LDA predicts that C3H9ClSi [P21/m] (at 2 GPa) (remark: doubtful) has an orientationally averaged effective hole mass (harmonic average) of 1.587 mₑ.

Experiment gives unstrained K2SnCl6 (Fm-3m) a volume of 27.45 Å³/atom (diffraction). LDA predicts that cubic K2SnCl6 [Fm-3m] (-1% biaxial strain in the (001) plane) has an atomic volume of 24.8 Å³ per atom.

PBEsol gives Ti₅Fe₄Rh [P4/mmm] an atomic volume of 12.8 Å³ per atom.

HSE06+D3 predicts that carbon ditelluride [Pbcn] (under 0.5 GPa pressure) has a maximum first-shell C–neighbour separation r_max of 1.895 Å and a relative volume variation of -10.09 %.

HSE06 gives MgZn₃SeTe₃ [P3m1] a calculated band gap Eg of 1.61 eV.

PBEsol+SOC gives TaCu₃ [Fm-3m] a D(E) averaged from about 0.2 eV below to about 0.2 eV above EF of 0.383 states/eV per atom and an average band velocity magnitude at EF of 4.234 10⁵ m/s.

PBEsol gives Ti₄SnSiN₂ [P-6m2] a formation enthalpy of -1.29 eV/atom.

r²SCAN gives Ta2Cr [I4/mmm] (+0.5% uniaxial strain along [110]) an average transverse strain of -0.222 %.

HSE06 predicts that Dy₂CuO₄ [I4/mmm] (remark: doubtful) has a magnetic moment of 1.29 μB per atom.

MACE-MPA-0 (machine-learned potential) gives SrYMg₄Pt₂ [Amm2] a lowest Γ-point phonon frequency excluding acoustic modes (imaginary reported as negative) of 54.85 cm⁻¹.

r²SCAN gives PdNiCuSn [Pmmm] (sheared by +3.6% between the [001] and [010] axes) (remark: without LO-TO splitting) a highest optical phonon frequency at Γ of 226 cm⁻¹.

r²SCAN gives Pb₂ZnGe₂O₇ [P-42₁m] (same cell size and shape as Ca₂ZnGe₂O₇) an average nearest-neighbor distance of 1.836 Å and an average distance from the Pb site to its 8 nearest neighbors of 2.646 Å.